DFT results

According to DFT-PBEsol, tetragonal Na3PO4 [#121] has a static k value of 5.1. According to BEEF-vdW, tetragonal ScAgAu intermetallic [#107] (remark: without LO-TO splitting) has an ω_max(Γ) of 201 cm-1. According to PBEsol+DMFT, tetragonal calcium cobalt platinum nitride Ca2CoPtN [#123] has a largest long-lived d-shell local moment in the paramagnetic state of 1.409 μB, a largest unscreened (instantaneous) d-shell local moment of 1.841 μB and a quasi-particle mass in units of the bare band mass of 3.936. According to rVV10, LiYTe2 [R3m] has a hole effective mass (harmonic mean over directions) of 1.012 m_0, an isotropic shear modulus μ (Hill approximation) of 3.59 GPa, a Young's modulus (Voigt–Reuss–Hill average) of 10.22 GPa, an elastic constant C11 of 30.34 GPa and an elastic constant C12 of 19.92 GPa. At the HSE06+D3 level, monoclinic ordered In0.5Al0.5Cl3 [#5] (+1% biaxial strain in the (001) plane) shows an a-axis lattice constant of 6.288 Å, a lattice parameter b of 10.88 Å, a c lattice constant of 6.374 Å, a theoretical density of 2.852 g/cm^3, a mean NN distance of 2.358 Å and a shortest Cl–neighbor distance in the first coordination shell of 2.331 Å. According to GW (G₀W₀@r²SCAN), tetragonal Cd2GeSiN4 [#82] has a calculated direct gap E_g,dir of 2.920 eV. At the DFT-r2SCAN level, Li2O [Fm-3m] (+1.5% uniaxial strain along [001]) shows a strain-induced change in total energy of 1.189 meV atom⁻¹ and a stress along the uniaxial loading direction (positive for tension) of 3.182 GPa. At the DFT-PBEsol level, monoclinic Na4AuIBrCl [#10] (-1.6% uniaxial strain along [001]) (remark: without LO-TO splitting) shows an ω_max(Γ) of 196 cm-1. According to SevenNet-l3i5+D3(BJ) (machine-learned potential), Li3Au3HF5 [Cm] has a mean atomic volume of 12.0 Å³/atom. According to DFT-HSE06, BaLa2Ga3 [P4/mmm] (on the lattice of CaLa2Ga3) (remark: without LO-TO splitting) has an ω_max(Γ) of 145 cm-1. At the DFT-HSE06 level, rhombohedral zirconium aluminum oxide Zr6AlO [#148] (remark: without LO-TO splitting) shows an ω_max(Γ) of 456 cm-1. At the r²SCAN+SOC level, cubic MgGa intermetallic [#221] shows a density of electronic states g(E) within roughly 0.2 eV on either side of the Fermi level of 0.317 states/eV per atom, an average Fermi velocity of 14.95 10⁵ m/s, a direction-averaged ω_p of 10.42 eV and an orientationally averaged ρλ figure of merit of 7.203 10⁻¹⁶ Ω m². At the DFT-PBEsol level, LaYMn2Rh2P4 [C222] shows a mean atomic volume of 15.3 Å³/atom. At the DFT (LDA) level, ZrAl3-type Pd3In [#139] shows a density of electronic states g(E) within roughly 0.2 eV on either side of the Fermi level of 0.415 states/eV per atom. According to HSE06+D3(BJ), 1T-SnSe2 [P-3m1] has a calculated direct gap E_g,dir of 1.887 eV. In experiments on SnSe2 (P-3m1), the smallest direct gap is 1.62 eV (CdI2 type (C6), direct transition, optical absorption). At the DFT-PBEsol level, monoclinic strontium aluminum oxide SrAl2O4 [#5] (+1.5% biaxial strain in the (010) plane, other dimensions held) shows a calculated band gap of 4.00 eV. Measurements on unstrained SrAl2O4 (P21) find an optical gap of 6.5 eV (onset of fundamental absorption in VUV spectra).